First-principles data

compound  symmetry  system  experimental value  functional  volume [Å³ per atom]
tantalum borate (TaBO<sub>4</sub>)  I4<sub>1</sub>/amd, tetragonal  -  volume = 8.82 Å³/atom (diffraction)  r2SCANh  9
gallium niobate (GaNbO<sub>4</sub>)  I4<sub>1</sub>md, tetragonal  -  GaNbO4 (C2): volume = 12.59 Å³/atom (diffraction)  PBEsol  11
Re2Al  I4/mmm  -  -  r2SCAN  14
titanium pyrophosphate (TiP<sub>2</sub>O<sub>7</sub>)  Fdd2, orthorhombic  -  -  r2SCAN+rVV10  13
MgSiO3  Pbcn  -  volume = 10.76 Å³/atom (298 K, diffraction)  r2SCAN  11
NiSc  Pm-3m, cubic  -  volume = 15.94 Å³/atom (diffraction)  r2SCAN  16
HfSc<sub>2</sub>Se<sub>4</sub>  Cmmm, orthorhombic  -  -  r2SCAN  22
LaNa<sub>2</sub>Pt<sub>2</sub>Sr<sub>5</sub>  C2, monoclinic  spin-unpolarized  -  r2SCAN  43
chalcopyrite GaInP<sub>2</sub>  I-42d, tetragonal  -  -  HSE06  23
orthorhombic SmPN₂  Pmmn  -  -  r2SCAN  17
Ca<sub>3</sub>Hg<sub>2</sub>Se<sub>3</sub>  P4/mmm, tetragonal  -  -  r2SCAN+rVV10  26
As<sub>2</sub>HgSn  I-42d, tetragonal  -  -  r2SCAN  29
Al<sub>2</sub>Fe<sub>2</sub>GaTe<sub>2</sub>  P-3m1, trigonal  -  -  r2SCAN  22
molybdenum trioxide (MoO<sub>3</sub>)  P6<sub>3</sub>cm, hexagonal  -  MoO3 (Pnma): volume = 12.68 Å³/atom (293 K, diffraction)  r2SCAN+U  15
Co<sub>8</sub>Pt  P-31m, trigonal  -  -  r2SCAN  11
Fe3O5  Cmcm  -  -  r2SCAN  11
HMo<sub>4</sub>N<sub>2</sub>  I-4m2, tetragonal  -  -  r2SCAN  11
Ga<sub>2</sub>Ir<sub>3</sub>S<sub>2</sub>  R-3m, rhombohedral  -  -  r2SCAN+rVV10  16
linnaeite (tricobalt tetrasulfide)  -  -  volume = 14.91 Å³/atom (diffraction)  r2SCAN  15
C<sub>6</sub>Cu<sub>3</sub>Ge<sub>2</sub>Li<sub>4</sub>  P321, trigonal  -  -  r2SCAN  13
fluorite-type lead dioxide  -  -  PbO2 (P42/mnm): volume = 13.88 Å³/atom (diffraction)  r2SCAN  13
SeSiZr<sub>2</sub>  P6<sub>3</sub>/mmc, hexagonal  -  -  r2SCAN  21
AgHgInS<sub>3</sub>SeZn  P222<sub>1</sub>, orthorhombic  -  -  r2SCAN  24
Cd2In3GaGe2N8  P1  -  -  r2SCAN  14